Computed values

* lanthanum ruthenium silicide (LaRu<sub>3</sub>Si<sub>2</sub>) (P6/mmm), [0001] axis strained uniaxially by +1.5%: MACE-MPA-0 (machine-learned potential) (remark: without LO-TO splitting) highest-frequency Γ mode without LO–TO splitting 369 cm-1
* yttrium scandium indium nitride (YSc<sub>5</sub>In<sub>2</sub>N<sub>8</sub>) (R3m), [11-20] axis strained uniaxially by +4.5%: PBE harmonic average of the effective mass of holes over crystal directions 0.516 m₀, strain energy E<sub>s</sub> 21.74 meV/atom, σ (uniaxial, tension positive) 12.10 GPa
* Zr2NiP (P21/m): LDA DOS near E<sub>F</sub> (about ±0.2 eV) 0.746 states/eV per atom
* NbW3Si8 (Cmmm): LDA DOS near E<sub>F</sub> (about ±0.4 eV) 0.238 states/eV per atom
* rhombohedral BaTiO3 (R3m): PBEsol c<sub>33</sub> 253.5 GPa, c<sub>44</sub> 45.56 GPa, polycrystalline Poisson's ratio ν (Hill average) 0.291, isotropic aggregate V<sub>P</sub> 5.814 km s⁻¹, transverse sound velocity v<sub>t</sub> of the polycrystalline aggregate 3.158 km s⁻¹, Debye temperature from elastic wave velocities 448.6 K [experimental value: BaTiO3 (P4mm): Poisson's ratio = 0.3 (ceramic, poled, 5.55 g/cm3), longitudinal speed of sound = 5.3 km/s (piezoelectric transducer material), transverse speed of sound = 3.03 km/s (293 K, sample density 5.5 g/cm3)]
* barium lead zirconium oxide (BaPbZr<sub>2</sub>O<sub>6</sub>) (Pmm2), under +6.75% shear between [001] and [100]: PBE (remark: doubtful) harmonic average of the effective mass of holes over crystal directions 1.448 m₀
* Li<sub>4</sub>GeO<sub>4</sub> (P-1): rigid-ion Morse (force field) (remark: without LO-TO splitting) highest-frequency Γ mode without LO–TO splitting 886 cm-1 [experimental value: Li4GeO4 (Cmcm): highest zone-centre phonon = 763 cm⁻¹ (powder, Raman at room temperature)]
* intermetallic Ta<sub>3</sub>WMo<sub>2</sub> (Amm2): r2SCAN average volume per atom 17 A^3/atom